Simulation summary

[DFT-LDA] IrCoAl2 (#4): electronic density of states at the Fermi level N(E_F) = 0.546 states/eV per atom, largest local spin magnetic moment μ_spin = 0.000 μB
[DFT (PBE)] W2NbC3 (#164): electronic density of states at the Fermi level N(E_F) = 0.423 states/eV per atom
[DFT-LDA] Ni6AlSn2 (#189): electronic density of states at the Fermi level N(E_F) = 0.552 states/eV per atom
[DFT (PBE)] PtNiSi2 (#26), (001) plane strained biaxially by -2.25%, remaining dimensions unchanged: electronic density of states at the Fermi level N(E_F) = 0.224 states/eV per atom, total energy per atom referenced to zero strain = 18.16 meV/atom, direction-averaged in-plane stress σ_ip (positive for tension) = -9.944 GPa
[LAK] CuW3 (#225): electronic density of states at the Fermi level N(E_F) = 1.051 states/eV per atom
[DFT (PBE)] MoIrO6 (#123): electronic density of states at the Fermi level N(E_F) = 0.365 states/eV per atom
[PBE+D3(BJ)] SnSTe (#160): electronic density of states at the Fermi level N(E_F) = 0.624 states/eV per atom, Fermi velocity averaged over the Fermi surface = 6.472 10⁵ m/s
[rSCAN] fcc nickel: electronic density of states at the Fermi level N(E_F) = 1.246 states/eV per atom, Fermi velocity averaged over the Fermi surface = 3.609 10⁵ m/s, electron spin polarization in an energy window around E_F = -76.59 %, largest local spin magnetic moment μ_spin = 0.715 μB; vs experimental value: ordered moment 0.62 μB (for Ni, neutron scattering)